Computed values

At the rVV10 level, HfNbSe2Te2 (P-3m1) shows a calculated Eg of 0.0 eV.

According to HSE06, CaRu2GeAs (I4mm) (+1% biaxial strain parallel to (100)) has a calculated Eg of 0.0 eV.

At the HSE06 level, CsHS (R3m) shows a calculated Eg of 4.2 eV.

According to AM05, hcp Mg (P63/mmc) (-3.6% uniaxial strain along [11-20], other dimensions held) has a calculated Eg of 0.0 eV. In the lab, unstrained Mg (P63/mmc) shows a band gap of 0 eV (a metal, no gap).